formula; space group; system; theory; remark; highest phonon wavenumber at q = 0 (without LO–TO splitting) [cm⁻¹]; experimental value
Mg2 Nb1 Pd3; P4/mmm; +2% biaxial strain in the (100) plane; GGA-PBEsol; without LO-TO splitting; 274; -
Ag2 Al2 S1 Se3; C2; -; PET-OMAD-S (machine-learned potential); without LO-TO splitting; 409; -
Mg1 Se1; R3m; -; GGA-PBEsol; without LO-TO splitting; 307; -
Hg1 Mg4 S1 Se4; R3m; -; HSE12s; without LO-TO splitting; 372; -
As1 Ga1 In2 N2; P3m1; -; PET-OMAD-S (machine-learned potential); without LO-TO splitting; 515; -
Al2 In1 Zr1; I-4m2; -; GGA-PBEsol; without LO-TO splitting; 310; -
L12 Ni3Ge; -; -4.5% biaxial strain in the (111) plane, other dimensions held; DFT-LDA; without LO-TO splitting; 397; -
Al2 Pd1 Y1; Cmcm; -; SevenNet-l3i5 (machine-learned potential); without LO-TO splitting; 312; -
Cu2In; Cmcm; +1.5% biaxial strain in the (001) plane; HISS; without LO-TO splitting; 208; -
In2Ga3P3As2; R3m; +1.5% biaxial strain in the (11-20) plane, other dimensions held; r2SCAN meta-GGA; without LO-TO splitting; 354; -
In3 Na1 P2 Te2; P-4m2; -1% biaxial strain in the (001) plane; HISS; without LO-TO splitting; 334; -
zinc-blende HgSe; F-43m; +2% biaxial strain in the (110) plane, other dimensions held; PBEsol+D3; without LO-TO splitting; 127; unstrained HgSe (F-43m): highest zone-centre phonon = 133 cm⁻¹ (90 K, Raman scattering)
Pb3 Se3 Te1 Zn1; R3m; on the lattice of Pb3CdSe3Te; r2SCAN meta-GGA; without LO-TO splitting; 149; -
Al1 Ga1 In1 P3; C2221; -; PET-OMAD-S+D3(BJ) (machine-learned potential); without LO-TO splitting; 431; -
Co1 Fe1 Rh1 Si1; F-43m; +2% uniaxial strain along [001], other dimensions held; GGA-PBEsol; without LO-TO splitting; 279; -
Ba2BiTaO6; R-3; at 5 GPa; r2SCAN meta-GGA; without LO-TO splitting; 805; -
TiSi2-type TiGe2; -; -1% biaxial strain in the (100) plane; r2SCAN meta-GGA; without LO-TO splitting; 329; -
Pt2Ni4AlGe5; I4/mmm; -; GGA-PBEsol; without LO-TO splitting; 294; -
Ag3 Fr1 S2; P-3m1; -; PET-MAD-S 1.6 (machine-learned potential); "doubtful: it relaxed to a cell whose proportions differ from the given one's by over 8%; without LO-TO splitting"; 332; -
ZnHgSe2; Cm; +1% uniaxial strain along [001]; MACE-MPA-0 (machine-learned potential); without LO-TO splitting; 190; -
In2AlGa3Sb6; P1; -; MACE-MPA-0 (machine-learned potential); without LO-TO splitting; 288; -
PbGe3; I-42d; -; GGA-PBEsol; without LO-TO splitting; 258; -
Cd1 Cu2 Hf1 Se2 Te2; Fmm2; -; GGA-PBEsol; without LO-TO splitting; 229; -
Cd3 Hg3 S4 Se2; Cm; -; Stillinger-Weber (force field); without LO-TO splitting; 354; -
L12 CrPt3; -; +1.5% biaxial strain in the (001) plane, other dimensions held; BEEF-vdW; without LO-TO splitting; 178; -
As2 Mg1 Si1; Pna21; -; r²SCAN+D3(BJ); without LO-TO splitting; 413; -
BiGaSe2Te; P21/m; at 3 GPa; r²SCAN+D3(BJ); without LO-TO splitting; 238; -
Ag1 Al1 Ni2 O4; I-42m; +1.2% biaxial strain in the (110) plane; r2SCAN meta-GGA; "doubtful: the cells may differ in a second way, such as a distortion that only some of them made, so their differences needn't come from the stated change; without LO-TO splitting"; 737; -
I2 Sn1; P3m1; -; DFT-LDA; without LO-TO splitting; 160; -
Mg1 Pt4 Y1; F-43m; on the lattice of MgYNi4; GGA-PBEsol; without LO-TO splitting; 415; -
TiCo3Ga4; P4/mmm; -; HSE06 hybrid DFT; without LO-TO splitting; 268; -
Al1 O3 Sc1; P21/m; +3% biaxial strain in the (100) plane; r²SCAN+D3(BJ)-ATM; without LO-TO splitting; 796; -